First-principles data

crystal  space group  system  lab value  theory  result
sodium telluride  Fm-3m  -  volume = 32.60 Å³/atom (diffraction)  DFT-PBE  V/N 32.7 Å³ per atom
Hg₂ZnTe₃ (010)  Imm2  film 20.6 angstroms in thickness  -  HSEsol  calculated smallest valence-to-conduction band gap at the same k-point 0.948 eV